First-principles data

According to r2SCAN+rVV10, FeIn8Ga7Sb16 (I-42m) has a magnetic moment of 0.0 μB/atom.

According to G₀W₀@r2SCAN, beta-tin selenide has a calculated band gap by G0W0 of 0.69 eV. In experiments on SnSe (orthorhombic (GeS-type, Pnma)), the band gap is 0.99 eV (single crystal, 20 K, x-polarised optical absorption).

According to HSE06, NdZn3As3 (Ama2) (remark: 4f levels left out) has a calculated least direct gap of 1.35 eV and a calculated band gap with spin-orbit coupling of 0.48 eV.

According to r²SCAN, the (111) surface of Zr15TiO32 (P1) has a surface energy of 1.1 J/m2.

According to derived from HSE06, and from the study of doping limits (r2SCAN+rVV10, against HSE06's band edges), Cd2GeSiP4 (I-4) has a span between the two doping limits of 1.77 eV.

At the a learned potential, on slabs that it relaxed and DFT didn't level, Nb2N3 (Pnma) shows a mean surface energy of the equilibrium shape, from slabs that a learned potential relaxed and DFT didn't of 2.22 J/m², a share of the equilibrium shape on its main form of face, from slabs that a learned potential relaxed and DFT didn't of 28 %, a flatness of the equilibrium shape, from slabs that a learned potential relaxed and DFT didn't of 1.11, an elongation of the equilibrium shape, from slabs that a learned potential relaxed and DFT didn't of 1.03 and a sphericity of the equilibrium shape, from slabs that a learned potential relaxed and DFT didn't of 0.93.

At the r²SCAN level, Nb48NiSi15 (P1) shows a calculated band gap of 0.0 eV.

According to r2SCAN+rVV10, TiGeTe6 (C2/m) has a bulk modulus of 25 GPa.

At the r²SCAN level, GeSeS (I212121) shows a volume of 26 Å³/atom.

According to r2SCAN+rVV10, SrAuGa (Pnma) has a density of 8.48 g/cm³, an energy above competing phases of 22 meV/atom, a cohesive energy of 3.62 eV/atom and a states at Fermi level of 0.43 per eV per atom.

According to GGA-PBEsol, CrSi2-type tantalum digermanide has a mean surface energy of the equilibrium shape of 1.68 J/m², a share of the equilibrium shape on its main form of face of 43.7 %, a flatness of the equilibrium shape of 1, an elongation of the equilibrium shape of 1.12, a sphericity of the equilibrium shape of 0.96 and a formation energy of a 5 nm particle of -0.115 eV per atom.

At the GGA-PBEsol level, a (114)-oriented La3Ni4Si4 surface (Immm) (non-spin-polarized) shows a work function of 3.4 eV.

According to GGA-PBEsol, tetragonal dimolybdenum nitride has a density of 9.68 g/cm³, an energy above competing phases of 16 meV/atom and a states at Fermi level of 0.75 per eV per atom. Experimentally, it has a density of 9.3 g/cm³ (β, tetragonal).

At the r2SCAN, against HSE06's band edges level, an yttrium-on-hafnium substitution (Y_Hf) in Ag2HfTeO6 (R3) shows a defect's acceptor level, above the valence-band top of 1.10 eV and a defect's deepest level, from the nearer band edge of 1.10 eV.

At the r2SCAN+rVV10 level, MgAl2GeN4 (Pmn21) shows a shear modulus of 110 GPa and a Young's modulus of 277 GPa.

According to r²SCAN, YWN2 (P-1) has a bulk modulus of 257 GPa.

At the HSE06+D3 level, Cd2Zn2Te3Se (C2) shows a magnetic moment of 0.0 μB/atom.

According to r2SCAN+rVV10, Ag2CuAsS4 (I-4) has a calculated band gap of 0.6 eV.

At the HSE06 level, SrGeN2 (P21/c) shows a calculated band gap of 4.0 eV.

According to r²SCAN, Sc4ZrN4 (R-3m) has a volume of 13 Å³/atom.

According to r²SCAN, V36Rh17AlC18 (P-6m2) has a volume of 11 Å³/atom.

At the r2SCAN, with the LDA for the positron level, manganese aluminate spinel (Fd-3m) shows a positron lifetime in the perfect crystal of 147 ps.

According to r²SCAN, ReCo5Al4 (P4/mmm) has a shear modulus of 125 GPa and a Young's modulus of 307 GPa.

At the r2SCAN+rVV10 level, RhPdB (Fdd2) shows a bulk modulus of 245 GPa.